Calculated properties

With PBE, we obtain for cubic Ga<sub>4</sub>ZnMgO<sub>8</sub> in F-43m, #216 a density ρ of 5.446 g/cm3, a mean nearest-neighbour distance of 2.004 Å, an a-axis lattice constant of 8.460 Å and a mean bond length between the Ga site and its 6 nearest neighbours of 2.024 Å. Calculations on orthorhombic BaRuO<sub>3</sub> (barium ruthenate) in Cmmm, #65 (lattice fixed to that of SrRuO<sub>3</sub>) with PBEsol yield a DOS within ~0.4 eV of E<sub>F</sub> of 0.657 states/eV per atom, an electron spin polarization in an energy window around E<sub>F</sub> of 0.02 % and a largest on-site spin moment of 0.561 μ_B. With PBE, we obtain for monoclinic Al<sub>6</sub>Cu<sub>3</sub>Mn<sub>2</sub>Re in C2/m, #12 (+4.5% axial strain in the [001] direction) a V/N of 13.8 A^3/atom. With optB88-vdW, we obtain for Sn2Si3C4Ge in R3m an E<sub>form</sub> of 0.30 eV atom⁻¹. Calculations on Ga8TeSe7 in P3m1 with PBE+D3(BJ) yield a V/N of 25.2 A^3/atom. Calculations on Ag2PdSn in Pm with PBEsol yield a V/N of 17.2 A^3/atom. Calculations on monoclinic CuPt in C2, #5 with PBE (remark: doubtful: it includes the strain energy of another functional's geometry) yield an E − E(R-3m ordering) of 57.16 meV atom⁻¹. With PBE, we obtain for a two-dimensional (2D) nanosheet of GaInS<sub>2</sub> (lattice fixed to that of InGaSe<sub>2</sub>) an EA of 5.07 eV. With PBE, we obtain for rhombohedral Zr<sub>3</sub>Si<sub>3</sub>N<sub>8</sub> in R3, #146 (lattice fixed to that of Zr<sub>3</sub>Ge<sub>3</sub>N<sub>8</sub>) (remark: doubtful) a hole effective mass m<sub>h</sub>* harmonically averaged over directions of 2.385 m0. Experimentally, FeF2 (amorphous) has a saturation moment per atom of 1.3 μB (film, approximate; saturated at high field, below 21 K, magnetization). With PBE, we obtain for rutile iron(II) fluoride (uniaxially strained by +2% along [100], zero transverse strain) a net spin moment of 0.00 μB/atom. Calculations on trigonal GaInSb<sub>2</sub> in P3m1, #156 with PET-MAD-S 1.6 (machine-learned potential) yield a minimum optical phonon frequency ω<sub>min</sub> at the Γ point (imaginary modes negative) of 40.67 1/cm. When AgNbO3 (Pbcm) is measured, the volume is 12.15 Å³/atom (292 K, diffraction). With MACE-MPA-0 (machine-learned potential), we obtain for tetragonal silver niobate a V/N of 12.7 A^3/atom. Calculations on cubic MoLaCdTlO<sub>6</sub> in F-43m, #216 with PBE yield an electron effective mass m* of 2.40 m0. Calculations on orthorhombic SnNiAg<sub>2</sub> in Pmm2, #25 (ε<sub>biax</sub> = +4.5% in the (001) plane, all other strains zero) with SevenNet-l3i5 (machine-learned potential) yield an E<sub>strain</sub> of 42.13 meV atom⁻¹ and a ⟨σ<sub>∥</sub>⟩ (tension positive) of 7.526 GPa. When unstrained HfS2 (CdI2 type, P-3m1) is measured, the static permittivity is 20.5 (in the basal plane, 298 K, from oscillator fit to reflectance, infrared reflectance). With PBE+D3(BJ), we obtain for 1T-HfS2 in P-3m1 (-1% biaxial strain in the (0001) plane) a static dielectric constant of 30.6. Calculations on tetragonal Al<sub>2</sub>CoIr in I4/mmm, #139 with PBEsol yield a density ρ of 10.12 g/cm3, a mean nearest-neighbour distance of 2.530 Å, an a-axis lattice constant of 4.131 Å, a unit-cell parameter c of 11.74 Å and a mean bond length between the Ir site and its 8 nearest neighbours of 2.533 Å. Calculations on HfZrSSe3 in P3m1 (+1.5% biaxial strain in the (0001) plane, other dimensions held) with PBE+D3(BJ) yield a minimum optical phonon frequency ω<sub>min</sub> at the Γ point (imaginary modes negative) of 25.34 1/cm. Calculations on tetragonal Pd<sub>2</sub>BaP<sub>2</sub> in P4/mmm, #123 with PBE yield an E<sub>form</sub> of -0.83 eV atom⁻¹. When unstrained TiS2 (P-3m1) is measured, the volume is 18.96 Å³/atom (diffraction). Calculations on trigonal TiS<sub>2</sub> (titanium disulfide) in P-3m1, #164 (+2.4% axial strain in the [1-100] direction) with LDA yield a V/N of 17.5 A^3/atom. Measurements on Y2Zn17 (R-3m) find a volume of 16.07 Å³/atom (diffraction). With PBE, we obtain for Y2Zn17 in R-3m a V/N of 16.1 A^3/atom. Calculations on tetragonal SnTiBa<sub>2</sub>O<sub>6</sub> in P4/mmm, #123 with PBE yield an E − E(Pmm2 ordering) of 3.962 meV atom⁻¹. Calculations on orthorhombic Sn<sub>2</sub>CuAg<sub>2</sub>Ni<sub>3</sub> in Pmm2, #25 (+2% biaxial strain parallel to (001)) with PBEsol yield a V/N of 14.5 A^3/atom. With r2SCAN+D3(BJ), we obtain for B2NP in Amm2 a theoretical minimum direct energy gap of 1.394 eV. Calculations on Ge3Si in P-3m1 with r2SCAN+rVV10 yield a V/N of 22.0 A^3/atom.